DFT results

Task: estimate the LDA result for a free-standing 2D crystal of titanium(IV) sulfide (P3̄m1) (1 ML).
Answer: electron work function 5.85 eV

Task: estimate the LDA result for fcc indium metal(110) surface (10.1 Å thick).
Answer: electron work function 4.08 eV
When In (tetragonal, In type, I4/mmm) is measured, the work function is 4.08 eV.

Task: estimate the LDA result for fcc platinum(001) surface (15.6 Å thick).
Answer: electron work function 6.01 eV
Experimentally, Pt (fcc, Fm-3m) has a work function of 5.32 eV.

Task: estimate the PBE result for CoNi₂Si₆(100) surface (I4/mmm) (7.6 Å thick).
Answer: electron work function 4.88 eV

Task: estimate the PBEsol+D3 result for the (0001) surface of trigonal Te (P3121) (8.0 Å film).
Answer: electron work function 4.91 eV
Measurements on Te (hexagonal, P3121) find a work function of 4.95 eV.

Task: estimate the r2SCAN result for the (100) surface of TaNbC2 (C2/m) (17.8 Å film).
Answer: electron work function 3.58 eV

Task: estimate the LDA result for the (001) surface of C49 TiSi2 (Cmcm) (8.9 Å film).
Answer: electron work function 4.71 eV
Experimentally, TiSi2 (Fddd) has a work function of 3.95 eV.

Task: estimate the PBE result for niobium monophosphide(110) surface (I4₁md) (3.5 Å thick).
Answer: electron work function 4.39 eV

Q: What does PBEsol give for the (110) surface of TiMoNi4 (C2/m) (7.5 Å film)?
A: The electron work function is 4.65 eV.

Task: estimate the PBEsol result for titanium monosilicide(100) surface (Cmmm) (5.4 Å thick).
Answer: electron work function 4.00 eV

Q: What does PBE give for AlCTi₂ MAX phase(112̄0) surface (6.1 Å thick)?
A: The electron work function is 3.35 eV.

Task: estimate the PBE+D2 result for a free-standing 2D crystal of tetragonal iron monotelluride (2 layers thick).
Answer: electron work function 4.35 eV
In experiments on FeTe (P4/nmm), the work function is 4.43 eV (film, 10 layers, (001) face, UPS).

Q: What does PBEsol give for Ge₂PbSn(100) surface (Pmn2₁) (8.8 Å thick)?
A: The electron work function is 4.45 eV.

Task: estimate the LDA result for Ir₂Si₂Y(100) surface (I4/mmm) (12.0 Å thick).
Answer: electron work function 4.61 eV

Q: What does PBEsol give for GeSiW(100) surface (Ibam) (8.0 Å thick)?
A: The electron work function is 4.52 eV.

Q: What does PBE give for the (10-10) surface of NbC (P63/mmc) (8.1 Å film)?
A: The electron work function is 3.54 eV.
As measured, NbC (Fm-3m) has a work function of 3.8 eV.

Q: What does LDA give for chromium tetraboride(110) surface (Immm) (4.8 Å thick) (remark: doubtful)?
A: The electron work function is 5.47 eV.

Task: estimate the r2SCAN result for the (110) surface of RuRhAl2 (P4/mmm) (10.5 Å film).
Answer: electron work function 4.76 eV

Task: estimate the LDA result for the (11-20) surface of Ge5Si2C3 (R3m) (3.5 Å film).
Answer: electron work function 4.85 eV

Task: estimate the LDA result for ordered RuGe₀.₅Si₀.₅(001) surface (P2₁) (14.3 Å thick).
Answer: electron work function 4.85 eV

Q: What does PBEsol give for C₂ScTa(112̄0) surface (R3̄m) (4.8 Å thick)?
A: The electron work function is 3.60 eV.

Q: What does PBE give for ordered Si₁.₅Ge₀.₅C(100) surface (I4̄m2) (9.8 Å thick)?
A: The electron work function is 4.49 eV.

Q: What does PW91 give for BCoFe(110) surface (Fmmm) (7.1 Å thick)?
A: The electron work function is 4.51 eV.

Q: What does PBE+D3(BJ) give for a free-standing 2D crystal of FeMnSeTe (Pmm2) (2 layers thick) (remark: doubtful)?
A: The electron work function is 4.24 eV.

Q: What does TPSS give for the point defect Sn(Bi) in a sheet of BiI₂LaO₂ (1 of 4 replaced) (remark: doubtful)?
A: The electron work function is 6.27 eV.

Q: What does PBEsol give for CsCl-type ruthenium monoaluminide(110) surface (8.4 Å thick)?
A: The electron work function is 4.75 eV.

Q: What does r²SCAN+rVV10 give for the (11-20) surface of TiCrC2 (R-3m) (8.8 Å film)?
A: The electron work function is 4.49 eV.

Task: estimate the LDA result for a free-standing 2D crystal of CdGe₂SnTe₂ (R3m) (2 layers thick) (remark: doubtful).
Answer: electron work function 5.70 eV

Task: estimate the PBE result for NiRuSi₄(101) surface (P4/mmm) (12.8 Å thick).
Answer: electron work function 4.96 eV

Q: What does PBE+D3(BJ) give for a sheet of ScSbSTe2 (R3m) (2 layers) (remark: doubtful)?
A: The electron work function is 3.15 eV.

Task: estimate the r2SCAN result for MnP-type nickel monosilicide(100) surface (10.2 Å thick).
Answer: electron work function 4.90 eV
Experimentally, NiSi (Pnma) has a work function of 4.84 eV.

Task: estimate the WC result for Au₃CuIn₂(110) surface (P4mm) (7.5 Å thick).
Answer: electron work function 4.49 eV